| formula | symmetry | case | functional | remark | result | experiment |
|---|---|---|---|---|---|---|
| Au2AgIn2 | P3m1 | +4.5% biaxial strain in the (0001) plane | PBE+D3(BJ) | - | volume 20.4 Å³ per atom | - |
| Ag2In2Bi | Cm, monoclinic | - | PBEsol | - | volume 22.6 Å³ per atom | - |
| PbSb | P4/mmm, tetragonal | - | MACE-MPA-0 (machine-learned potential) | - | volume 32.3 Å³ per atom | - |
| ordered CdTe0.75Se0.25 | P-43m, cubic | +1.5% isotropic strain within the (111) plane | LDA | without LO-TO splitting | top optical phonon 170 cm⁻¹ | - |
| In3P2As | I-4m2 | - | PBE | - | energy of formation -0.24 eV per atom | - |
| AgP2BiSe6 | - | 2D sheet | revPBE+D3(BJ) | doubtful | hole mass (harmonic mean over directions) 1.131 m_e | - |
| HfSeTe | - | 2D sheet | HSEsol | - | calculated smallest direct gap 1.272 eV | - |
| 51R-SiC | R3m | -0.75% uniaxial strain along [0001] | Tersoff (force field) | - | volume 10.0 Å³ per atom | unstrained SiC (51-layer polytype, R3m): volume = 10.34 Å³/atom (diffraction) |
| TiNbAlC | P-3m1, trigonal | - | SCAN | - | density of states within about 0.2 eV of the Fermi level 0.287 states/eV per atom | - |
| GaSb | - | +1% axial strain in the [110] direction | PBE | - | lowest optical phonon at the zone centre (negative if imaginary) 207.4 cm⁻¹ | - |
| TmCd | Pm-3m, cubic | - | PBE+D3+U | - | volume 26.1 Å³ per atom | volume = 24.21 Å³/atom (diffraction) |
| MgScSe2I | I-4m2, tetragonal | - | optB86b-vdW | - | volume 29.4 Å³ per atom | - |
| Nb3VO8 | P2/m, monoclinic | - | PBEsol | - | net moment 0.20 μB per atom | - |
| InBNAs | P3m1, trigonal | lattice fixed to that of InBNP | revTPSS | - | density of states within about 0.2 eV of the Fermi level 0.394 states/eV per atom | - |
| Al2Ga2PSb3 | Amm2, orthorhombic | 1.5 GPa | PBEsol | - | longest distance from P to its first shell of neighbours 2.464 Å; change in volume -2.403 % | - |
| Au6InSn | P4/mmm, tetragonal | - | LDA (VWN) | - | density of states within about 0.2 eV of the Fermi level 0.339 states/eV per atom | - |